Computed values

Q: What does rVV10 give for 1T-VTe2 [P-3m1] (-4.5% biaxial strain in the (0001) plane)?
A: The volume is 25.8 Å³/atom.
When unstrained VTe2 (C2/m) is measured, the volume is 24.47 Å³/atom (diffraction).